| formula | space group | case | method | remark | result | experiment |
|---|---|---|---|---|---|---|
| hexagonal WRuSi | P$\bar{6}$2m | - | DFT (PBEsol) | - | formation energy -0.27 eV/atom | - |
| In2AlSbAs2 | Cm | - | PET-OMAD-S (machine-learned potential) | - | formation energy -0.20 eV/atom | - |
| rhombohedral InGaSe$_{3}$ | R3c | - | PBE+D3 | doubtful | density of states within about 0.2 eV of the Fermi energy 0.039 states/eV per atom | - |
| copper (Cu) | - | - | DFT-LDA | - | density of states within about 0.2 eV of the Fermi energy 0.286 states/eV per atom; Fermi velocity averaged over the Fermi surface 11.29 10⁵ m/s | - |
| trigonal lanthanum scandium oxide (LaScO$_{3}$) | P3m1 | - | DFT (PBE) | - | calculated band gap 3.49 eV | LaScO3 (Pnma): band gap = 6.0 eV (onset of optical conductivity) |
| Cs2HgGeCl6 | Amm2 | - | PBE+D3(BJ) | - | density of states within about 0.2 eV of the Fermi energy 0.039 states/eV per atom | - |
| PbSnO2 | Cmc21 | - | DFT-LDA | doubtful | hole conductivity effective mass (directional harmonic mean) 1.562 m0 | - |
| trigonal KTlCl$_{2}$ | P$\bar{3}$m1 | - | RPBE | - | conduction-band effective mass 0.53 m0 | - |
| LiRhGa2 | Fm-3m | - | DFT (PBEsol) | - | bulk modulus B 123 GPa | - |
| Cu3AsS4 | Pmn21 | - | PBEsol+D3(BJ) | - | formation energy -0.28 eV/atom | formation enthalpy = -179 kJ/mol (enargite, 298.15 K) |
| monoclinic ZrSnGe$_{3}$SiN$_{8}$ | Pm | - | PET-OMat-S (machine-learned potential) | - | V/N 13.7 Å³/atom | - |
| Mg2ZnO3 | I4/mmm | +1.6% biaxial strain in the (001) plane | SevenNet-0 (machine-learned potential) | - | V/N 10.0 Å³/atom | - |